DFT results

Q: What does LDA give for rhombohedral GeSb2Se4 (space group No. 166) (remark: doubtful)?
A: The N(E) within ~0.2 eV of EF is 0.299 states/eV per atom.

Q: What does PBE give for orthorhombic NbZr2TiSi4 (space group No. 47)?
A: The N(E) within ~0.2 eV of EF is 0.494 states/eV per atom.

Q: What does PBE give for hexagonal SnInAg2 (space group No. 187) (-0.75% uniaxial strain along [0001])?
A: The N(E) within ~0.2 eV of EF is 0.400 states/eV per atom, the total energy per atom referenced to zero strain is 0.290 meV per atom and the uniaxial normal stress (compression negative) is -0.445 GPa.

Q: What does PW91 give for monoclinic In4Cu (space group No. 12) (at 3 GPa)?
A: The N(E) within ~0.2 eV of EF is 0.422 states/eV per atom.

Q: What does PBEsol give for NiRh2 (space group I4/mmm) (on the lattice of NiCu2)?
A: The N(E) within ~0.2 eV of EF is 1.414 states/eV per atom, the average Fermi velocity is 4.026 10⁵ m/s, the isotropically averaged Drude plasma energy is 8.508 eV, the Drude plasma frequency for light polarized in the basal plane is 8.427 eV, the Drude ħω_p (c-axis component) is 8.669 eV and the ⟨ρλ⟩ (orientational average) is 3.498 10⁻¹⁶ Ω m².

Q: What does PBEsol give for rhombohedral NiRu (space group No. 166)?
A: The N(E) within ~0.2 eV of EF is 1.343 states/eV per atom and the average Fermi velocity is 3.582 10⁵ m/s.

Q: What does PBE give for trigonal CSi3 (space group No. 156) (+0.5% uniaxial strain along [0001])?
A: The N(E) within ~0.2 eV of EF is 0.222 states/eV per atom, the average Fermi velocity is 5.007 10⁵ m/s, the total energy per atom referenced to zero strain is 0.358 meV per atom and the uniaxial normal stress (compression negative) is 1.371 GPa.

Q: What does LDA give for monoclinic PtWS2Se2 (space group No. 12)?
A: The N(E) within ~0.2 eV of EF is 0.453 states/eV per atom.

Q: What does PBEsol give for orthorhombic AlAg (space group No. 65) (at 10 GPa)?
A: The N(E) within ~0.2 eV of EF is 0.252 states/eV per atom and the average Fermi velocity is 10.15 10⁵ m/s.

Task: estimate the PBEsol result for orthorhombic CoPtGeSi (space group No. 31).
Answer: N(E) within ~0.2 eV of EF 0.249 states/eV per atom

Task: estimate the r2SCAN result for orthorhombic Pb3Ge5 (space group No. 21).
Answer: N(E) within ~0.2 eV of EF 0.459 states/eV per atom

Q: What does PBE give for ilmenite BiAgO3 (-2.4% biaxial strain in the (0001) plane, other dimensions held) (remark: doubtful)?
A: The N(E) within ~0.2 eV of EF is 0.218 states/eV per atom.

Task: estimate the PBE result for orthorhombic BiInNi6 (space group No. 25) (remark: doubtful).
Answer: N(E) within ~0.2 eV of EF 0.826 states/eV per atom

Task: estimate the PBEsol result for tetragonal BiNd2O2 (space group No. 139) (+2% biaxial strain in the (001) plane, other dimensions held).
Answer: N(E) within ~0.2 eV of EF 2.196 states/eV per atom, spin polarisation in the vicinity of the Fermi level 93.13 %, largest atomic spin magnetic moment 2.910 μ_B, total energy per atom referenced to zero strain 7.601 meV per atom and mean in-plane stress σ∥ (positive = tensile) 3.105 GPa

Task: estimate the r²SCAN+rVV10 result for D022-Ga3Ti (space group No. 139) (on the lattice of TiAl3).
Answer: N(E) within ~0.2 eV of EF 0.373 states/eV per atom and average Fermi velocity 5.441 10⁵ m/s

Q: What does GFN1-xTB (tight binding) give for monoclinic SnSi3Ge4 (space group No. 8) (-1.5% biaxial strain in the (100) plane)?
A: The N(E) within ~0.2 eV of EF is 0.078 states/eV per atom.

Q: What does r2SCAN give for trigonal Ge7C (space group No. 156) (-0.8% biaxial strain in the (0001) plane) (remark: doubtful: the k-mesh, or the interpolation on it, may be too coarse)?
A: The N(E) within ~0.2 eV of EF is 0.064 states/eV per atom.

Task: estimate the LDA result for D022 Mn3Ga (space group I4/mmm).
Answer: N(E) within ~0.2 eV of EF 1.053 states/eV per atom, average Fermi velocity 2.443 10⁵ m/s, spin polarisation in the vicinity of the Fermi level -41.19 % and largest atomic spin magnetic moment 2.253 μ_B
Experiment gives it an ordered moment of 3 μB (powder, for Mn, neutron diffraction).

Task: estimate the LDA result for tetragonal SnInAu (space group No. 107).
Answer: N(E) within ~0.2 eV of EF 0.503 states/eV per atom

Task: estimate the PBEsol result for ZrPt (space group Cmcm).
Answer: N(E) within ~0.2 eV of EF 0.440 states/eV per atom, average Fermi velocity 4.326 10⁵ m/s, isotropically averaged Drude plasma energy 3.784 eV and ⟨ρλ⟩ (orientational average) 18.42 10⁻¹⁶ Ω m²

Q: What does LDA give for trigonal TiSSe (space group No. 164)?
A: The N(E) within ~0.2 eV of EF is 0.281 states/eV per atom.

Q: What does PBE+SOC give for orthorhombic NbTiSi2 (space group No. 65)?
A: The N(E) within ~0.2 eV of EF is 0.529 states/eV per atom.

Q: What does PBE give for WAlN2 (space group P3m1)?
A: The N(E) within ~0.2 eV of EF is 0.684 states/eV per atom and the average Fermi velocity is 2.367 10⁵ m/s.

Q: What does LDA give for tetragonal Ti2CS2 (space group No. 139) (+1% biaxial strain in the (001) plane) (remark: doubtful)?
A: The N(E) within ~0.2 eV of EF is 0.300 states/eV per atom.